First-principles data

As measured, unstrained VMnFeGa (alloy, disordered L2_1-type Heusler, Fe/Mn mixed 50:50, Fm-3m) has a saturation moment per atom of 0.23 μB (5 K, isothermal magnetization).
Q: What does MS-B86bl give for VMnFeGa in F$\bar{4}$3m (uniaxial strain ε = +1.2% along [111]) (remark: doubtful)?
A: The net magnetic moment μ is 0.25 Bohr magnetons per atom.